Calculated properties

Formula & Symmetry & System & Theory & Remark & Highest-frequency Γ mode without LO–TO splitting [1/cm] & experiment \\
\hline
monoclinic Pt2 Ru1 Te6 & C2/m & - & PET-OMAD-S (machine-learned potential) & without LO-TO splitting & 198 & - \\
hexagonal HfB₂ & - & biaxially strained by +0.8% in the (0001) plane & GGA-PBEsol & without LO-TO splitting & 792 & - \\
hexagonal Li₃P & P6₃/mmc & biaxially strained by +1% in the (112̄0) plane & MACE-MPA-0+D3(BJ) (machine-learned potential) & without LO-TO splitting & 492 & - \\
B2 FeRh & - & - & CHGNet 0.3.0 (machine-learned potential) & without LO-TO splitting & 105 & - \\
rhombohedral Mg1 O6 Si2 Zn1 & R3 & - & SevenNet-l3i5 (machine-learned potential) & without LO-TO splitting & 749 & - \\
tetragonal perovskite PbTiO₃ & - & - & GGA-PBE & without LO-TO splitting & 750 & highest zone-centre phonon = 794 cm⁻¹ (tetragonal, single crystal, A1(LO3) mode, Raman) \\
CdZnTe2 & P3m1 & -3% uniaxial strain along [11-20], other dimensions held & MACE-MPA-0 (machine-learned potential) & without LO-TO splitting & 164 & - \\
HfNb & P21/m & - & PET-OMat-S (machine-learned potential) & without LO-TO splitting & 174 & - \\
α-CsCl & - & biaxially strained by -1.5% in the (001) plane & GGA-PBE & without LO-TO splitting & 81 & CsCl (Pm-3m): highest zone-centre phonon = 101 cm⁻¹ (film, far-infrared transmission) \\
rhombohedral Al2 B1 In1 P4 & R3m & lattice parameters set to InAl₂BAs₄ values & PET-MAD-S 1.6 (machine-learned potential) & without LO-TO splitting & 648 & - \\
BaSrRu2O6 & Amm2 & - & SevenNet-l3i5 (machine-learned potential) & without LO-TO splitting & 549 & - \\
hexagonal N3 V1 Zr2 & P6̄m2 & - & PET-MAD-S 1.6 (machine-learned potential) & without LO-TO splitting & 628 & - \\
trigonal Al1 N2 Sc1 & P3m1 & +3% (0001) biaxial strain, out-of-plane dimension fixed & GGA-PBE & without LO-TO splitting & 613 & - \\
rhombohedral Na1 Nd1 S2 & R3̄m & biaxially strained by +0.5% in the (0001) plane & PET-OMat-S+D3(BJ) (machine-learned potential) & without LO-TO splitting & 262 & - \\
rhombohedral Cd1 F6 Pt1 & R3̄m & - & SevenNet-0 (machine-learned potential) & without LO-TO splitting & 579 & - \\
YScGa2N4 & P2/m & - & PET-OMat-S (machine-learned potential) & without LO-TO splitting & 616 & - \\